[r²SCAN] Li4Au2InSn [I-42d, #122]: volume per atom = 17.0 Å^3/atom
[r²SCAN] Mo2Tc [I4/mmm], no spin: volume per atom = 15.2 Å^3/atom
[HSE06] InGaO3 II: volume per atom = 11.5 Å^3/atom [expt.: volume = 11.42 Å³/atom (diffraction)]
[r2SCAN+U] LiSnMoF6 [P-31c, #163]: volume per atom = 14.3 Å^3/atom
[r2SCANh] Ba2TiTa2O6(BO3)2 [R-3, #148]: volume per atom = 13.4 Å^3/atom
[r²SCAN] Hf2GeSiTe2 [P-4m2, #115]: volume per atom = 23.4 Å^3/atom
[r2SCAN+rVV10] Cs2Te2S [Pnma, #62]: volume per atom = 39.1 Å^3/atom
[r²SCAN] PbHfGeO5 [P-1, #2]: volume per atom = 14.0 Å^3/atom
[PBEsol] Ti2TaRe [Fm-3m, #225]: volume per atom = 15.6 Å^3/atom
[HSE06] Ca2Hf5O12 [C2]: volume per atom = 13.0 Å^3/atom
[r²SCAN] TaMnCo4 [P3m1, #156]: volume per atom = 12.4 Å^3/atom
[r²SCAN] Ta2ZnGa5 [P-4m2, #115]: volume per atom = 15.5 Å^3/atom
[r²SCAN] Si3N4 [R3c, #161]: volume per atom = 10.3 Å^3/atom [expt.: Si3N4 (P63/m): volume = 10.40 Å³/atom (295 K, diffraction)]
[r²SCAN] Mg2IrSn [P63/mmc, #194]: volume per atom = 19.2 Å^3/atom
[r²SCAN] Ta5W4B2 [Cmmm, #65], non-spin-polarized: volume per atom = 14.8 Å^3/atom
[r²SCAN] K5Na2LiSi8 [P212121, #19]: volume per atom = 28.4 Å^3/atom
[r²SCAN] LiBO2 [Pca21, #29]: volume per atom = 7.2 Å^3/atom [expt.: LiBO2 (P21/c): volume = 9.26 Å³/atom (diffraction)]
[r2SCAN+rVV10] NaLiSb2 [P21/c]: volume per atom = 26.8 Å^3/atom
[r²SCAN] SrRhGa4Si2 [P4/mmm, #123]: volume per atom = 18.6 Å^3/atom
[r²SCAN] LuAl4C3N [P3m1, #156]: volume per atom = 11.7 Å^3/atom
[r²SCAN] NiCuAl3 [P3m1, #156]: volume per atom = 14.0 Å^3/atom
[r2SCAN+rVV10] Ca4CoHf6Ti5O27F [P1, #1]: volume per atom = 11.6 Å^3/atom
[r2SCAN+rVV10] Mg2Zn2N2IBr [Pbca, #61]: volume per atom = 19.5 Å^3/atom
[r2SCAN+rVV10] Bi2OF4 [R-3m, #166]: volume per atom = 16.1 Å^3/atom
[r2SCAN+U] NbVO5 [Cc]: volume per atom = 14.4 Å^3/atom
[r²SCAN] MoGa5 [I4/m]: volume per atom = 18.4 Å^3/atom
[r²SCAN] NaPd3Hg5 [P6/mmm, #191]: volume per atom = 22.3 Å^3/atom
[r2SCAN+D4] Ge2SeS [P21/m]: volume per atom = 22.6 Å^3/atom
[r²SCAN] HfZr3O8 [P-43m]: volume per atom = 11.1 Å^3/atom
[r²SCAN] CaMgSi4 [Immm, #71]: volume per atom = 19.4 Å^3/atom
[HSEsol] Sc2O2Se [I4/mmm, #139]: volume per atom = 14.3 Å^3/atom
[HSE06] AgAuGaAlTe4 [I-4, #82]: volume per atom = 30.4 Å^3/atom